Within LDA, Ru3Pt in #187 (-1.5% biaxial strain in the (0001) plane) is found to have a DOS near E_F (about ±0.2 eV) of 1.004 states/eV per atom, an E_strained − E_unstrained of 12.87 meV/atom and a half-trace of the in-plane stress tensor (compression negative) of -10.62 GPa.
Within MACE-MPA-0 (machine-learned potential), corundum-type Ti2O3 (+1% biaxial strain in the (10-10) plane) is found to have an E_strained − E_unstrained of 1.352 meV/atom and a half-trace of the in-plane stress tensor (compression negative) of 2.108 GPa.
Experimentally, unstrained NiGe (Pnma) has a volume of 13.40 Å³/atom (diffraction). orthorhombic NiGe in Pnma (-2.4% biaxial strain in the (001) plane) was studied in PBE, where its volume per atom equals 13.7 A^3/atom.
In the lab, CdIn2O4 (Fd-3m) shows a volume of 13.75 Å³/atom (diffraction). spinel CdIn2O4 was studied in PBE, where its volume per atom equals 14.4 A^3/atom.